NbWCo6 (P-6m2, hexagonal) by MACE-MPA-0 (machine-learned potential) -> ΔHf -0.10 eV per atom
cubic perovskite LaAlO3, [110] axis strained uniaxially by -2% by GW (G0W0 from PBE) -> calculated smallest direct gap 4.725 eV; vs measured: unstrained LaAlO3 (R-3c): band gap = 5.6 eV (single crystal, optical measurement)